Simulation summary

| Crystal | Space group | Theory | Calculated direct gap Eg^dir [eV] | expt. |
|---|---|---|---|---|
| VBa₂KO₅ | I4/mcm | HSE06 | 2.96 | - |
| hexagonal Li₂O₂ | P6₃/mmc | HSE06 | 4.44 | optical gap 3.0 eV (powder, 295 K, UV/Vis diffuse reflectance) |
| cubic AlN | F-43m | HSE06 | 5.56 | AlN (F-43m): smallest direct gap 5.93 eV (film, spectroscopic ellipsometry) |
| Al₄PbBaB₄O₁₄ | Amm2 | HSE06 | 6.21 | - |